Computed values

Task: estimate the PBEsol result for Cu3Ca3As2Sb (P-62m, no. 189).
Answer: elastic constant C44 56.88 GPa, Poisson's ratio (Hill average) 0.237, longitudinal speed of sound in a polycrystal 4.888 km/s, transverse speed of sound in a polycrystal 2.871 km/s and elastic Debye temperature 354.0 K

Q: What does MACE-MPA-0 (machine-learned potential) give for SnCo2Pt5 (I4/mmm, no. 139) (remark: without LO-TO splitting)?
A: The highest zone-center phonon frequency is 217 cm⁻¹.

Measurements on FeBiO3 (perovskite) find a saturation moment per atom of 0.01 μB (in a saturating field, 5 K, weak ferromagnetism of canted antiferromagnet, epitaxial film, SQUID magnetometry).
Task: estimate the HISS result for rhombohedral FeBiO3 (R3c, no. 161) (ε_biax = +1% in the (11-20) plane).
Answer: net magnetic moment 0.00 μB per atom

Task: estimate the TASK result for BaTiV2O8 (P-3m1).
Answer: mean electron effective mass 1.12 electron masses

Task: estimate the PBEsol result for SnZnSb2 (I-42d, no. 122) (+0.8% uniaxial deformation along [110]).
Answer: energy relative to the unstrained cell 0.382 meV/atom and uniaxial stress, positive in tension 0.507 GPa

Q: What does PBEsol give for Li5PSe (P4/mmm)?
A: The bulk modulus is 40 GPa.

Task: estimate the PBEsol result for IrV5Si2 (P-4m2, no. 115).
Answer: formation energy -0.64 eV per atom

Experiment gives unstrained HfO2 (phase not stated) a refractive index of 1.95 (infrared).
Task: estimate the HSE06 result for cotunnite HfO2 (+2% uniaxial deformation along [010]).
Answer: onset of strong absorption (10 per μm) 6.586 eV, reflectance at 589 nm 14.34 %, refractive index at 589 nm 2.219, extinction coefficient at 589 nm 0.000, refractive index at 193 nm 2.876 and extinction coefficient at 193 nm 0.090

Task: estimate the r2SCAN result for Cu2ZnO4 (I41/a) (remark: doubtful).
Answer: mean electron effective mass 6.73 electron masses

Q: What does LDA (VWN) give for FeRu3 (Pmm2)?
A: The density of states within about 0.2 eV of the Fermi level is 0.941 states/eV per atom and the mean Fermi velocity is 4.236 10⁵ m/s.

Task: estimate the PBEsol result for Ni3Ti5 (P4/mmm, no. 123).
Answer: volume 13.9 Å³ per atom

Task: estimate the HSE06 result for In3Nb5 (Cmmm, no. 65).
Answer: formation energy -0.07 eV per atom

Q: What does r2SCAN give for Rb2SeCl6 (Fm-3m, no. 225)?
A: The hole mass (harmonic mean over directions) is 2.148 m_e, the shear modulus (Hill average) is 8.77 GPa, the Young's modulus (Hill average) is 22.11 GPa, the elastic constant C11 is 24.14 GPa and the elastic constant C12 is 11.05 GPa.

Q: What does vdW-DF-C09 give for beta-AlCuO2 (remark: doubtful: it includes the strain energy of another functional's geometry)?
A: The formation energy is -1.98 eV per atom.

In experiments on Ga2S3 (Cc) at ambient pressure, the volume is 21.34 Å³/atom (294 K, diffraction).
Q: What does rVV10 give for Ga2S3 (R-3m, no. 166) (under an applied pressure of 1.5 GPa)?
A: The volume is 18.9 Å³ per atom.

Q: What does HSE06 give for MoTaHf2S8 (P3m1, no. 156)?
A: The density of states within about 0.4 eV of the Fermi level is 0.234 states/eV per atom.

Q: What does r2SCAN give for Cu2CaSiSe3Te (Ama2, no. 40)?
A: The calculated band gap is 1.36 eV.

Q: What does HSE06 give for HfPbSiO5 (C2/c, no. 15) (+1.5% biaxial strain parallel to (100), zero out-of-plane strain)?
A: The calculated band gap is 4.69 eV.

Q: What does PBEsol give for ZnFeTi4 (P4/mmm, no. 123)?
A: The lattice constant a is 2.933 Å, the lattice constant c is 10.24 Å, the density is 5.894 g/cm³ and the mean distance to the nearest neighbour is 2.642 Å.

Task: estimate the PET-OMat-S (machine-learned potential) result for Co3Ge2S2 (R-3m, no. 166).
Answer: shear modulus (Hill average) 64.04 GPa, Young's modulus (Hill average) 160.3 GPa, elastic constant C11 183.9 GPa, elastic constant C12 68.16 GPa, elastic constant C13 63.85 GPa and elastic constant C33 210.1 GPa

Task: estimate the WC result for MnP-type PdGe (Pnma) (-3.6% biaxial strain in the (001) plane, other dimensions held).
Answer: density of states within about 0.2 eV of the Fermi level 0.247 states/eV per atom

Task: estimate the PBEsol+SOC result for Pt4SmBa (F-43m, no. 216).
Answer: net magnetic moment 0.95 μB per atom

Task: estimate the PBEsol result for CrCsTe2 (R3m, no. 160) (ε_biax = -1% in the (0001) plane) (remark: doubtful).
Answer: mean electron effective mass 0.33 electron masses

Q: What does r2SCAN give for BaNdPt4 (F-43m)?
A: The net magnetic moment is 0.59 μB per atom.